When orthorhombic AuPdSn in Imm2, orthorhombic is calculated with DFT (LDA) (remark: doubtful: it relaxed to a cell whose proportions differ from the given one's by over 8%), the volume per atom is 18.6 Å³ per atom. We ran r²SCAN+rVV10 on trigonal CdHg5S2Te4 in P3m1, trigonal and found that its volume per atom is 31.5 Å³ per atom. We ran DFT (PBEsol) on rhombohedral CsKS in R-3m, rhombohedral and found that its volume per atom is 37.6 Å³ per atom. When Ga2AlN3 in P3m1 (+1.5% uniaxial strain along [0001]) is calculated with DFT (r2SCAN), the volume per atom is 11.2 Å³ per atom. When hexagonal BiTeF in P6_3mc, hexagonal is calculated with r²SCAN+D3(BJ), the volume per atom is 26.9 Å³ per atom. Measurements on unstrained FeCr2S4 (Fd-3m) find a volume of 17.85 Å³/atom (diffraction). When monoclinic iron chromium sulfide in C2/m, monoclinic (biaxial ε_∥ = -1.6%, (001) plane) is calculated with DFT (PBEsol), the volume per atom is 12.6 Å³ per atom. When tetragonal Hf8Ag2CuNi in I4/mmm, tetragonal is calculated with SevenNet-l3i5 (machine-learned potential), the volume per atom is 19.5 Å³ per atom. When Zr2Ru3PdSi3 in Amm2 is calculated with DFT (r2SCAN), the volume per atom is 15.2 Å³ per atom. When tetragonal Ti3RuZnCd in I4/mmm, tetragonal is calculated with MACE-MPA-0 (machine-learned potential), the volume per atom is 16.3 Å³ per atom. We ran DFT (PBEsol) on orthorhombic CsSnH in Ama2, orthorhombic and found that its volume per atom is 32.5 Å³ per atom. Measurements on InBi (P4/nmm) find a volume of 29.88 Å³/atom (diffraction). When zinc-blende indium bismuthide is calculated with TM, the volume per atom is 37.8 Å³ per atom. When triclinic AgZnAlSe3 in P1, triclinic is calculated with r²SCAN+D3(BJ)-ATM, the volume per atom is 23.7 Å³ per atom. We ran SevenNet-l3i5 (machine-learned potential) on NbCoNiAl in F-43m (at 1.5 GPa) and found that its volume per atom is 13.2 Å³ per atom. We ran DFT (r2SCAN) on double perovskite cesium sodium indium chloride and found that its volume per atom is 29.6 Å³ per atom. We ran DFT (r2SCAN) on rhombohedral ZnSnSbBi in R3m, rhombohedral and found that its volume per atom is 33.1 Å³ per atom. Measurements on VAsO5 (P21/c) find a volume of 11.92 Å³/atom (298 K, diffraction). When VAsO5 in P4/nmm is calculated with HSE06+D3, the volume per atom is 12.8 Å³ per atom.